monoclinic intermetallic Sr2AlIn3 (Cm, #8) / TPSS / electronic density of states near the Fermi level (within about 0.2 eV): 0.361 states/eV per atom
cubic Ti3AuN (titanium gold nitride) (Pm-3m, #221) / r2SCAN / net magnetization: 0.2 μB per atom
B19 VPt, uniaxial [001] strain of +3% / HSE06 / calculated energy gap: 0.0 eV
rhombohedral ZrSe2 (zirconium diselenide) (R-3m, #166), under an applied pressure of 4 GPa / r2SCAN+D3(BJ) / cell volume per atom: 24 A^3/atom
Ge3H12GaN (R3m) / PET-MAD-S 1.6+D3(BJ) (machine-learned potential) / lowest zone-centre optic mode frequency (negative when imaginary): -88.91 cm^-1
ZrIr2Ga (I4/mmm) / PET-OMat-S (machine-learned potential) / cell volume per atom: 16 A^3/atom
cubic Cs2RbWBr6 (cesium rubidium tungsten bromide) (Fm-3m, #225) / r2SCAN (remark: without LO-TO splitting) / highest-frequency Γ mode without LO–TO splitting: 206 cm^-1
hexagonal intermetallic FeNi5 (P-62m, #189) / r2SCAN / net magnetization: 1.1 μB per atom
Ba2Sn3O8 (C2/m), +0.75% biaxial strain in the (001) plane / HSE06 / calculated minimum direct energy gap: 4.389 eV / strain energy: 0.749 meV atom⁻¹ / mean biaxial stress (tension positive): 0.986 GPa
tetragonal Li2LuAlO4 (lithium lutetium aluminum oxide) (I-42m, #121) / r2SCAN / cell volume per atom: 10 A^3/atom
orthorhombic intermetallic W2AuPd3 (Pmm2, #25), +2.4% uniaxial deformation along [001], cell otherwise fixed / PBEsol / electronic density of states near the Fermi level (within about 0.2 eV): 0.541 states/eV per atom / strain energy: 11.36 meV atom⁻¹ / tension-positive uniaxial stress: 9.587 GPa
Rb2InSbTe4 (P2/m) / r2SCAN / theoretical density: 5.166 g/cm^3 / mean distance to the closest neighbouring atom: 3.200 Å / lattice parameter along the a axis: 7.711 Å / b lattice parameter: 4.466 Å / lattice constant c: 8.951 Å / interaxial angle β in the conventional cell: 106.8 degrees
orthorhombic intermetallic Ta3Nb5Au2 (Amm2, #38) / PBEsol / compression modulus: 193 GPa
monoclinic Ca2HfSnO6 (calcium hafnium tin oxide) (C2/m, #12) / r2SCAN / calculated minimum direct energy gap: 4.836 eV
black orthorhombic cesium lead triiodide, uniaxial [100] strain of -2.4% / r2SCAN0 / calculated minimum direct energy gap: 4.177 eV
tetragonal La2Cu2GeSi (P4mm, #99), lattice parameters set to La2Ru2GeSi values / optB88-vdW / electronic density of states near the Fermi level (within about 0.2 eV): 0.562 states/eV per atom
rhombohedral YCa2SbO6 (R3, #146) / SevenNet-0 (machine-learned potential) / ΔH_f: -2.7 eV atom⁻¹
hexagonal intermetallic CaSc3 (P-6m2, #187) / PBEsol / lowest zone-centre optic mode frequency (negative when imaginary): 54.57 cm^-1
tetragonal ZrFeNiSi2 (zirconium iron nickel silicide) (I-4m2, #119) / r2SCAN / ΔH_f: -0.7 eV atom⁻¹
MgCd3S4 (R3m), -3% biaxial strain in the (10-10) plane / r2SCAN+D4 / calculated minimum direct energy gap: 1.846 eV
tetragonal TlInTe2 (I4/mcm) / r2SCAN / lattice parameter along the a axis: 8.657 Å / lattice constant c: 7.278 Å / theoretical density: 6.994 g/cm^3 / mean distance to the closest neighbouring atom: 3.033 Å / shortest center-to-vertex distance in the In coordination polyhedron: 2.832 Å / distance from In to its farthest first-shell neighbor: 2.832 Å; vs experiment: a = 8.494, c = 7.181 Å (diffraction)
tetragonal K3In2Br5 (potassium indium bromide) (I4/mmm, #139) / HSE06 / ΔH_f: -1.5 eV atom⁻¹
Pd4Te3Se5 (P3m1) / mBEEF / ΔH_f: -0.3 eV atom⁻¹
rhombohedral Sc2ZnTiO6 (scandium zinc titanium oxide) (R-3, #148) / r2SCAN (remark: without LO-TO splitting) / highest-frequency Γ mode without LO–TO splitting: 712 cm^-1
HfTiSi (P-62m) / PBEsol / lowest zone-centre optic mode frequency (negative when imaginary): 119.8 cm^-1 / ρ_ph(300 K) in the ab plane: 57.49 uOhm cm / phonon-limited resistivity along the c axis at 300 K: 12.83 uOhm cm / electron-phonon coupling strength λ: 0.171 / mean free path of electrons at 300 K: 8.864 nm
monoclinic InGaSSe2 (Cc, #9) / PBEsol / ΔH_f: -0.5 eV atom⁻¹
rhombohedral VFeF6 (vanadium iron fluoride) (R-3, #148), -1% isotropic strain within the (0001) plane / HSE06 (remark: doubtful) / calculated energy gap: 2.5 eV
tetragonal Ca3PN3 (P4/mmm, #123) / MS0 / ΔH_f: -0.7 eV atom⁻¹
tetragonal Mg2Zn2SeTe3 (P-4m2, #115), lattice parameters set to Cd2Zn2SeTe3 values / r2SCAN / calculated minimum direct energy gap: 2.115 eV
D03 Fe3Ga (Fm-3m), at 2 GPa / PET-OMat-S (machine-learned potential) / cell volume per atom: 12 A^3/atom; vs experiment: Fe3Ga (Pm-3m) at ambient pressure: volume 12.67 Å³/atom (diffraction)
tetragonal ZnIn2GeN4 (I-42m, #121) / PBEsol / cell volume per atom: 13 A^3/atom
orthorhombic intermetallic ReNi2 (Cmcm, #63) / PBEsol / lowest zone-centre optic mode frequency (negative when imaginary): 135.6 cm^-1